Computed values

optB88-vdW predicts that Hg4SSeTe2 (I-42m) (uniaxial ε_[110] = +2.4%, ε_⊥ = 0) has a calculated energy gap of 0.00 eV.
OFR2 predicts that TaRh2Al (P4/mmm) has a volume per atom of 14.3 A^3/atom.
BEEF-vdW gives PdAu4Sn (C2/m) ((010) biaxial strain, ε = +1.5%) a volume per atom of 19.1 A^3/atom.
rVV10 predicts that Sn3Ge3Se2Te4 (Cm) has a Voigt–Reuss–Hill shear modulus of 18.67 GPa, a Young's modulus (Voigt–Reuss–Hill average) of 47.05 GPa, a Poisson's ratio (Hill) of 0.260, a longitudinal acoustic velocity (polycrystalline average) of 3.177 km/s, a polycrystalline shear wave velocity of 1.809 km/s and a Debye temperature from elastic constants of 192.4 K.
DFT (PBEsol) gives RbK2NaI4 (P2/m) a polycrystalline shear wave velocity of 1.352 km/s and a Debye temperature from elastic constants of 129.2 K.
DFT (PBEsol) gives Ca2MnO3 (P-3m1) a bulk modulus B_0 of 130 GPa.
DFT-LDA predicts that 3R-molybdenum diselenide (uniaxial ε_[1-100] = +1.5%, ε_⊥ = 0) has a lowest ω_opt(Γ) (< 0 if imaginary) of 166.1 cm-1.
HSE06 hybrid DFT predicts that Mn6SiGe2 (P-62m) (remark: doubtful) has a lowest ω_opt(Γ) (< 0 if imaginary) of 124.1 cm-1.
r2SCAN meta-GGA predicts that CaP2N4 (Cc) has a directionally averaged hole effective mass (harmonic mean) of 1.236 m_e.
optB88-vdW gives Mg2AuRh (P4/mmm) an enthalpy of formation of -0.57 eV per atom.
r2SCAN+rVV10 predicts that Sc2CrMn2Fe (C2/m) (remark: doubtful: the run may have ended in a false, metastable or unconverged electronic or spin state) has a magnetic moment of 1.67 μB per atom.
rVV10 gives 2H-TaS2 (P63/mmc) (remark: without LO-TO splitting) an ω_max(Γ) of 384 cm-1. When it is measured, the highest zone-centre phonon is 400 cm⁻¹ (2H, Raman spectroscopy).